Simulation summary

crystal & symmetry & case & functional & V/N [Å³/atom] & measured \\
\hline
Ca$_4$As$_2$Se & P$\bar{6}$m2 & - & DFT (r2SCAN) & 37 & - \\
Pb4Zn2SeTe5 & Pm & +1% uniaxial strain along [100] & DFT (PBE) & 35 & - \\
TiPtSi & F$\bar{4}$3m & - & DFT (PBEsol) & 17 & - \\
MnSe & R$\bar{3}$m & +2% isotropic strain within the (11$\bar{2}$0) plane & DFT (PBEsol) & 19 & unstrained MnSe (P63mc): volume 24.70 Å³/atom (diffraction) \\